Formula	Space group	System	Functional	Remark	Result	measured
Ni2GeSi	P21/m	(001) surface, 5.7 Å film	DFT (r2SCAN)	-	mean distance to the nearest neighbour 2.281 Å; distance between the film's outermost nuclei 4.541 Å; shortest distance between two atoms 2.249 Å	-
Nb (niobium)	Im3̄m	(001)-oriented surface, slab thickness = 21.5 Å	optB86b-vdW	-	work function 3.81 eV	work function = 4.02 eV (bcc, single crystal, (001) face)
VTlC₂	R3m	Va_{C}× (3-fold site), cell size N_atoms = 28	DFT-PBE	doubtful: the moment doesn't fit the electron count, so bands are partly filled on this k-mesh	net spin moment of the cell 1.053 μB; largest spin moment on one atom 0.232 μB	-
MgCaH₄	P2₁/m	-	WC	-	theoretical widest gap near the Fermi level 2.217 eV; theoretical gap between filled and empty levels 2.217 eV	-
IrTi₃Si₄	Pmc2₁	-	DFT (LDA)	-	density of states within about 0.4 eV of the Fermi level 0.578 states/eV per atom	-
TiSe	Pnma	(001) surface, 12.3 Å film	DFT-PBEsol	-	surface energy 1.28 J/m2	-
NbTaLi₂O₆	R3	Va_{Ta}×, 40-atom supercell, elemental reference states	DFT-PBEsol	-	formation energy 18.28 eV	-
(001)-oriented alpha-cristobalite germanium dioxide surface	-	slab thickness = 7.3 Å	DFT-PBE	-	mean distance to the nearest neighbour 1.743 Å; distance between the film's outermost nuclei 6.880 Å; shortest distance between two atoms 1.661 Å	-
α-tin monoxide	P4/nmm	-	DFT (LDA)	-	volume 16.5 Å³/atom	volume = 17.48 Å³/atom (diffraction)
ordered Al₀.₅Ga₀.₅Sb	P4̄m2	-	DFT-PBE	doubtful: it includes the strain energy of another functional's geometry	energy of mixing from GaSb and AlSb in the F-43m structure 3.103 meV/atom	-
PbFI	-	2D sheet, at an in-plane biaxial strain of +1.5%	DFT (r2SCAN)	-	theoretical widest gap near the Fermi level 2.685 eV; theoretical gap between filled and empty levels 2.685 eV	-
stumpflite (PtSb)	-	-	DFT-PBE	-	lattice constant a 4.221 Å; lattice constant c 5.548 Å; density 12.29 g/cm³; mean distance to the nearest neighbour 2.789 Å; shortest distance between two atoms 2.774 Å	a = 4.13, c = 5.47 Å (NiAs type, composition may deviate from nominal)
(111)-oriented In₃La surface	Pm3̄m	slab thickness = 8.1 Å	PET-OMAD-S (machine-learned potential)	-	surface energy 0.65 J/m2	-
wakefieldite (yttrium orthovanadate)	-	-	DFT (r2SCAN)	-	theoretical widest gap near the Fermi level 3.328 eV; theoretical gap between filled and empty levels 3.328 eV	optical gap = 4.0 eV (approximate absorption edge)
Ta₃Ge₂Si₄	C222	-	DFT-PBEsol	-	density of states within about 0.4 eV of the Fermi level 0.306 states/eV per atom	-
C4Si	R-3m	-	hybrid DFT (HSE06)	-	theoretical smallest direct gap 3.964 eV	-
ordered AlP₀.₇₅As₀.₂₅	Amm2	-	MS2	-	formation energy -0.71 eV/atom	-
AlGa₂InP₄	Amm2	-	PW91	-	theoretical band gap 1.36 eV	-
NaAuF₄ (sodium tetrafluoroaurate)	I4/mcm	Va_{Au}×, 24-atom supercell, elemental reference states	DFT (LDA)	doubtful: it includes the strain energy of another functional's geometry	formation energy 5.12 eV	-
AlInPAs	R3m	Sn_{In}, at a (0001) biaxial strain of -1.5% (ordered structure's axes), site fraction 1/7	DFT-PBEsol	-	lattice constant a 4.014 Å; lattice constant c 20.38 Å; mean distance from the doped site to its 4 nearest neighbours 2.578 Å; change in volume per atom 0.598 %	-
Al₂GaInO₆	R3	Si_{Ga}, 1 out of 4	DFT-PBE	-	lattice constant a 5.062 Å; lattice constant c 13.52 Å; mean distance from the doped site to its 6 nearest neighbours 1.857 Å; change in volume per atom -0.120 %	-
(112̄0)-oriented NiAs-type lanthanum monoiodide surface	-	slab thickness = 6.0 Å	DFT-PBE	-	work function 2.51 eV	-
CuAg₂Ir₉	Pm	-	SevenNet-l3i5 (machine-learned potential)	-	volume 14.9 Å³/atom	-
Cd₂SiGeAs₄	I4̄	-	DFT-PBE	-	bulk modulus 55 GPa	-
WC-type NbN	P-6m2	neutral N vacancy, 36-atom cell, Nb-rich	DFT (LDA)	-	formation energy 2.04 eV	-
Zn₄S₂SeTe	Cm	-	HSE06@PBE	-	theoretical smallest direct gap 1.789 eV	-
(100)-oriented BiNiP surface	Pca2₁	slab thickness = 9.0 Å	DFT-PBEsol	-	work function 4.19 eV	-
NiCoSi₄	Imma	Va_{Ni}× (site 2 of 2), cell size N_atoms = 24	DFT-PBE	-	density of states within about 0.4 eV of the Fermi level 0.254 states/eV per atom	-
macedonite (lead titanate)	-	Va_{O}× (1-fold site), 30-atom supercell, elemental reference states	DFT-PBE	doubtful: it includes the strain energy of another functional's geometry	formation energy 4.80 eV	-
(100)-oriented CuZrSiAs surface	P4/nmm	slab thickness = 3.6 Å	DFT (r2SCAN)	doubtful: it includes the strain energy of another functional's geometry	surface energy 1.52 J/m2	-
CuScS₂	P3m1	-	DFT (r2SCAN)	doubtful: it includes the strain energy of another functional's geometry	formation energy -1.52 eV/atom	-
(112̄0)-oriented IrMo surface	P6̄m2	slab thickness = 5.5 Å	DFT-PBEsol	-	work function 4.59 eV	-